First-principles data

Q: What does TASK give for Au3Rb3Sb2 (R-3m) (-2.25% uniaxial strain along [0001])?
A: The calculated band gap is 2.14 eV.

In experiments on Li2O (Fm-3m) at ambient pressure, the band gap is 8.0 eV.
Q: What does GGA-PBEsol give for Li2O (lithium oxide) (Fm-3m) (at 12 GPa)?
A: The calculated band gap is 4.98 eV.

As measured, Si0.5Ge0.5 (alloy, amorphous) has an optical gap of 1.45 eV (film, hydrogenated a-Si,Ge:H, about 50 at.% Ge, glow discharge, Tauc plot).
Task: estimate the PBE0@PBE result for SiGe (Cm) (+2.4% biaxial strain in the (001) plane).
Answer: calculated band gap 1.29 eV

Experimentally, BaZrS3 (Pnma) has a band gap of 1.7 eV (distorted perovskite, powder, photoluminescence and diffuse reflectance).
Task: estimate the HSE06@PBE result for perovskite BaZrS3 (Pnma).
Answer: calculated band gap 2.12 eV

Q: What does HSE06 give for BiBe2I (P3m1)?
A: The calculated band gap is 0.30 eV.

Task: estimate the r²SCAN result for TiSiO4 (titanium orthosilicate) (P21) (on the lattice of GeSiO4).
Answer: calculated band gap 4.38 eV

Task: estimate the LDA result for SnSi3 (P-4m2) (+3% biaxial strain in the (001) plane, other dimensions held).
Answer: calculated band gap 0.32 eV

Task: estimate the LAK result for ScAlO3 (scandium aluminate) (Imma) (on the lattice of LuAlO3).
Answer: calculated band gap 3.86 eV

In the lab, ZrSiO4 (body-centred tetragonal, I41/amd) at ambient pressure shows a band gap of 6.5 eV (approximate).
Task: estimate the PBE0@PBE result for ZrSiO4 (zirconium silicate) (P2/c) (at 6 GPa).
Answer: calculated band gap 6.16 eV

Task: estimate the LDA+U result for Sn2TiSiO8 (P-1) (on the lattice of TiSn2GeO8).
Answer: calculated band gap 1.84 eV

Task: estimate the HSE06@PBE result for LiNaCs4Sb2Cl12 (I4/mmm) (-1% uniaxial strain along [001]).
Answer: calculated band gap 1.73 eV

Measurements on GaAs (F-43m) find a band gap of 1.42 eV (zincblende, 297 K, earlier measurement quoted from literature).
Q: What does r²SCAN give for ZB gallium arsenide?
A: The calculated band gap is 0.94 eV.

Experimentally, unstrained SiO2 (P42/mnm) has an optical gap of 8.75 eV (single crystal, 290 K, optical absorption threshold).
Task: estimate the GW (G0W0@PBE) result for rutile-type silica (+4.5% uniaxial strain along [110]).
Answer: calculated band gap 7.45 eV

Task: estimate the HSE06@PBE result for Li2TaNbO6 (R3).
Answer: calculated band gap 5.46 eV

Q: What does PW91 give for a sheet of GeBi2Te4 (-1% uniaxial strain along a shortest lattice vector)?
A: The calculated band gap is 1.00 eV.

Task: estimate the LDA result for Ta2InBiSe8 (P2) (at 2 GPa).
Answer: calculated band gap 0.00 eV

In the lab, CuCl (F-43m) shows a band gap of 3.4 eV (zincblende).
Q: What does HSE06 give for zinc-blende copper(I) chloride?
A: The calculated band gap is 2.40 eV.

Q: What does HSE06@PBE give for W3MoSe8 (P-6m2) (+2% uniaxial strain along [11-20])?
A: The calculated band gap is 1.32 eV.

Q: What does PW91 give for Zr3VC4 (Pm-3m)?
A: The calculated band gap is 0.00 eV.

Q: What does LDA give for Ni3FeMn2 (Cmmm)?
A: The calculated band gap is 0.00 eV.

As measured, AlN (F-43m) has a band gap of 5.34 eV (zincblende).
Task: estimate the HSE06@PBE result for zinc-blende aluminum nitride.
Answer: calculated band gap 4.62 eV

Q: What does GGA-PBE give for WSnS4 (Imma) (+1% biaxial strain in the (001) plane)?
A: The calculated band gap is 0.00 eV.

Task: estimate the GFN1-xTB (tight binding) result for Ti2SSe3 (P3m1) (on the lattice of Mo2SSe3) (remark: doubtful: it relaxed to a cell whose proportions differ from the given one's by over 8%).
Answer: calculated band gap 0.02 eV

Task: estimate the r²SCAN result for CaCr2PAs (P3m1) (at 4 GPa).
Answer: calculated band gap 0.00 eV

Experiment gives unstrained CdSnO3 (perovskite) a band gap of 3.0 eV.
Q: What does r²SCAN give for CdSnO3 (cadmium metastannate) (R32) (+3% biaxial strain in the (0001) plane, other dimensions held)?
A: The calculated band gap is 0.91 eV.

Task: estimate the PBE0@PBE result for PbSi5C6 (P3m1) (+0.8% biaxial strain in the (10-10) plane).
Answer: calculated band gap 1.60 eV

Task: estimate the HSE06@PBE result for Nb2Pb2O7 (Fd-3m).
Answer: calculated band gap 2.57 eV

Q: What does rev-vdW-DF2 give for AlB2N3 (Cm) (+2.4% biaxial strain in the (001) plane)?
A: The calculated band gap is 2.95 eV.

Q: What does GGA-PBE give for AuPdLi2 (Fm-3m)?
A: The calculated band gap is 0.00 eV.

Task: estimate the GGA-PBE result for AlScN2 (P3m1) (on the lattice of GaAlN2).
Answer: calculated band gap 2.54 eV

Q: What does GGA-PBEsol give for SrFe2PbO6 (P4/mmm)?
A: The calculated band gap is 0.00 eV.

Q: What does HSE06@PBE give for Li2H2SeO5 (P21)?
A: The calculated band gap is 6.24 eV.